Simulation summary

Crystal	Symmetry	Functional	Bulk modulus [GPa]	experiment
SmAcBe2O5	C2	r2SCAN	146	-
LaAg8Zn4	I4/mmm	r2SCAN	94	-
strontium metavanadate	C2/m	r2SCAN	26	-
Ge2ON2	Cmc21	r2SCAN	85	-
ternary skutterudite Ge3Ir2S3	R-3	r²SCAN+rVV10	139	-
NaSr2Ge2	P4/mbm	r2SCAN	32	-
WIrGe3	P-4c2	r²SCAN+rVV10	174	-
Ba2ScIrO6	Fm-3m	r2SCAN	164	-
baddeleyite-type TiO2	P21/c	r²SCAN+rVV10	201	bulk modulus 290 GPa (powder, high-pressure X-ray diffraction)
RePtBe4	F-43m	r2SCAN	219	-
NiRhIn2	P4/mmm	r²SCAN+rVV10	160	-
Zr8N7	P4/mmm	r2SCAN	238	-
ThSi3O8	C2/m	r2SCAN	129	-
Bi2SbAs	R3m	r²SCAN+rVV10	41	-
CsRb2TaTe4	Pnma	r²SCAN+rVV10	14	-
NbGe2	Fddd	r2SCAN	147	-